{"compound": "Sn2SiGe3", "space_group": "Cm", "system": "(010) face, 6.4 Å film with H-terminated surfaces", "method": "HSE06", "calculated minimum direct energy gap [eV]": 2.194}
{"compound": "Zn2InGa3O8", "space_group": "Cm", "method": "MACE-MPA-0+D3(BJ) (machine-learned potential)", "atomic volume [Å^3/atom]": 11.4}
{"compound": "NbMoN2", "space_group": "P-6m2", "method": "PBE", "near-Fermi-level density of states (DOS, window half-width ≈ 0.2 eV) [states/eV per atom]": 0.446}
{"compound": "PbO", "space_group": "Pmn21", "measured": "PbO (phase not stated): formation enthalpy = -52.1 kcal/mol (298 K)", "method": "rev-vdW-DF2", "ΔH_f [eV per atom]": -1.22}
{"compound": "gallium selenide", "system": "neutral Va_Ga defect in a sheet, 36-atom supercell", "method": "PBE+D3", "E_vac − E_F [eV]": 5.49}
{"compound": "InS", "space_group": "P63/mmc", "system": "sheet, 3 layers", "method": "PBE+D3(BJ)", "IP [eV]": 6.00}
{"compound": "GeHf5N8", "space_group": "I-4", "system": "neutral Hf vacancy (site 1 of 2), 28-atom cell", "method": "r2SCANh", "calculated maximum gap around the Fermi energy [eV]": 1.308, "calculated energy separation between the highest filled and lowest empty states [eV]": 0.728, "net μ_spin per cell [μB]": 4, "largest atomic spin magnetic moment [μB]": 0.586}
{"compound": "trigonal tellurium", "space_group": "P3121", "system": "(0001) face, thickness t = 5.9 Å", "method": "LDA", "surface energy γ [J/m²]": 0.29}
{"compound": "LiBiCl2Br2", "space_group": "Cmmm", "system": "neutral Va_Li defect, 24-atom supercell, referenced to the pure elements", "method": "PBE+D3(BJ)", "remark": "doubtful", "ΔE_f [eV]": 4.24}
{"compound": "magnesium silicon nitride", "space_group": "P3m1", "system": "(11-20) face, thickness t = 9.3 Å", "method": "PBE0@PBE", "IP [eV]": 6.03}
{"compound": "CuAg3O2", "space_group": "R-3m", "method": "LDA", "highest Gamma-point phonon wavenumber of the calculated cell [1/cm]": 682.2, "mixing energy relative to Cu2O and Ag2O in the Pn-3m structure [meV per atom]": -22.90}
{"compound": "CaHfPt2", "space_group": "Amm2", "system": "(010) face, thickness t = 10.1 Å", "method": "LDA", "surface energy γ [J/m²]": 1.50}
{"compound": "NiZn", "system": "(110) film, roughly 12 Å in thickness, outermost Zn sites occupied by Ag", "method": "r2SCAN", "remark": "doubtful", "near-Fermi-level density of states (DOS, window half-width ≈ 0.2 eV) [states/eV per atom]": 0.525}
{"compound": "Sr2HfSnO6", "space_group": "I4/m", "system": "(100) face, thickness t = 5.6 Å", "method": "LDA", "surface energy γ [J/m²]": 1.30}
{"compound": "Ga2Al4PAs5", "space_group": "P3m1", "method": "LDA", "calculated maximum gap around the Fermi energy [eV]": 0.950, "calculated energy separation between the highest filled and lowest empty states [eV]": 0.950}
{"compound": "Pb2SSe", "space_group": "R-3m", "system": "(11-20) surface, 4.2 Å film", "method": "PBEsol", "electron affinity χ [eV]": 3.18}
{"compound": "GeSiO4", "space_group": "P21", "system": "neutral Si vacancy, 24-atom cell", "method": "HSE06@PBE", "calculated energy separation between the highest filled and lowest empty states [eV]": 2.445, "net μ_spin per cell [μB]": 4, "largest atomic spin magnetic moment [μB]": 0.592}
{"compound": "karrooite (magnesium dititanate)", "space_group": "Cmcm", "system": "(001) face, thickness t = 15.0 Å", "method": "WC", "electron affinity χ [eV]": 3.72}
{"compound": "Mg4ZnO5", "space_group": "Immm", "system": "(001) face, thickness t = 15.1 Å", "method": "PBE", "electron affinity χ [eV]": 2.86}
{"compound": "WSiC2", "space_group": "P3m1", "system": "(11-20) face, thickness t = 7.7 Å", "method": "PBE", "electron affinity χ [eV]": 4.71}
{"compound": "alpha-SnS", "space_group": "Pnma", "system": "sheet, 5 layers", "measured": "SnS (orthorhombic monolayer, Pnma): optical gap = 1.4 eV (monolayer, UV-visible absorption)", "method": "LDA", "remark": "doubtful", "calculated band gap E_g [eV]": 0.82}
{"compound": "In3AlO6", "space_group": "R3", "system": "neutral Va_Al defect, 40-atom supercell", "method": "vdW-DF-C09", "net μ_spin per cell [μB]": 3, "largest atomic spin magnetic moment [μB]": 0.340}
{"compound": "Fe12Pt3Pd", "space_group": "I4/mmm", "system": "neutral Va_Pt defect (site 2 of 2), 32-atom supercell, referenced to the pure elements", "method": "PET-OMat-S (machine-learned potential)", "ΔE_f [eV]": 2.75}
{"compound": "Mn2CuSn", "space_group": "Ama2", "system": "(100) face, thickness t = 8.6 Å", "method": "PBEsol", "net magnetization [μB/atom]": 1.37}